Computed values

crystal, space group, case, functional, remark, result, experiment
Ni3CuAl6, "P3m1, trigonal", -, DFT (PBEsol), -, density of states within about 0.4 eV of the Fermi energy 0.231 states/eV per atom; shear modulus (VRH average) 91.98 GPa; E_Hill 225.3 GPa; elastic tensor component C11 250.8 GPa; elastic tensor component C12 83.48 GPa; elastic tensor component C13 67.79 GPa, -
CaPd2Sn, "P63/mmc, hexagonal", "(10-10) surface, film 7.9 angstroms in thickness", vdW-DF-C09, doubtful: it includes the strain energy of another functional's geometry, surface energy per unit area 1.44 J m-2, -
NbVO5, "P-1, triclinic", -, AM05, doubtful: it includes the strain energy of another functional's geometry, E_f -2.60 eV atom⁻¹, -
La3YRu4Pb4Si4, "Cm, monoclinic", -, HSEsol, -, density of states within about 0.4 eV of the Fermi energy 0.290 states/eV per atom; enthalpy of mixing ΔH_mix from the P21/m end members LaRuPbSi and YRuPbSi 5.269 meV per atom, -
Ga2PAs, -, "(110)-oriented film, t ≈ 10 Å, outermost As atoms replaced with N", DFT (PBEsol), -, mean nearest-neighbour (NN) spacing 2.253 Å; out-of-plane distance between the outermost atoms 8.727 Å; substituent–host nearest-neighbor distance in the film 1.886 Å, -
Ru2Pt5AgAl7, Cm, "Ge substituting for Al (site 4 of 7), 1 in 21", DFT (r2SCAN), -, energy of substitution 0.67 eV, -
Ti3Zn2Ga, "Cmmm, orthorhombic", -, r2SCAN+SOC, -, density of states within about 0.2 eV of the Fermi energy 0.864 states/eV per atom, -
Zr2TiZn3, "P4/mmm, tetragonal", "(1 0 1) surface, film 9.2 angstroms in thickness", DFT (r2SCAN), -, density of states within about 0.2 eV of the Fermi energy 0.969 states/eV per atom, -
LiTaCoGa, "F-43m, cubic", "(1 1 0) surface, film 6.2 angstroms in thickness", DFT (r2SCAN), -, WF 3.54 eV, -
KGeF2Cl, P21/m, "(010) surface, 5.9 Å film", HISS, -, computed band-gap energy 5.58 eV, -
La3AuAl3Si2, P-62m, "(10-10) surface, 18.7 Å film", DFT (r2SCAN), -, WF 2.35 eV, -
Fe7Co5Pd2, "P4/mmm, tetragonal", -, hybrid DFT (HSE06), -, E_f -0.38 eV atom⁻¹, -
germanium selenide, -, "Al(Ge) center in a sheet, with 11.1% aluminum", DFT (r2SCAN), doubtful, cell spin magnetic moment 0.500 μ_B; largest on-site spin moment 0.033 μ_B, -
SnSSe, -, free-standing 2D crystal, hybrid DFT (HSE06), -, valence band maximum below the vacuum level 6.89 eV, -
CaZn2Bi2, P-3m1, "(11-20) surface, 9.1 Å film", hybrid DFT (HSE06), -, valence band maximum below the vacuum level 4.04 eV, -
SnZnSe2, Pmn21, -, rev-vdW-DF2, -, atomic volume 26.2 Å^3/atom, -
Mg7CuO8, "P4/mmm, tetragonal", "V(Mg) (q = 0) center (site 2 of 4), supercell of 64 atoms", DFT (r2SCAN), -, density of states within about 0.4 eV of the Fermi energy 0.141 states/eV per atom, -
SrAg2GaS4, I-42m, -, DFT (r2SCAN), -, E_f -0.97 eV atom⁻¹, -
SnSi4C2Ge3, "Imm2, orthorhombic", -, DFT (PBEsol), -, E_f 0.27 eV atom⁻¹, -
ikunolite (Bi4S3), "R-3m, rhombohedral", "Bi(i) (q = 0) center, supercell of 28 atoms", rVV10, -, density of states within about 0.4 eV of the Fermi energy 0.248 states/eV per atom, -
Pb3Se2Te, "P-3m1, trigonal", "(11-20) surface, film 8.8 angstroms in thickness", DFT (r2SCAN), -, mean nearest-neighbour (NN) spacing 2.894 Å; slab thickness d between the centres of the outermost atoms 7.054 Å; separation of the closest pair of atoms 2.852 Å, -
wolframite-type gallium tantalate, "P2/c, monoclinic", "Ir(Ta) center, 1 in every 4 substituted", r2SCANh, -, computed largest energy gap near the Fermi level 1.830 eV; computed E_LUMO − E_HOMO 0.998 eV; cell spin magnetic moment 2 μ_B; largest on-site spin moment 0.970 μ_B, "undoped GaTaO4 (P2/c): band gap 4.61 eV (powder, diffuse reflectance)"
VRh6Al, "P4/mmm, tetragonal", "Ni(Rh) center (site 2 of 2), 1 in every 24 substituted", DFT (r2SCAN), -, energy of substitution 0.24 eV, -
MgHg2SSe2, Cmc21, "(110) surface, 12.6 Å film", DFT-LDA, -, electron affinity (EA) 4.83 eV, -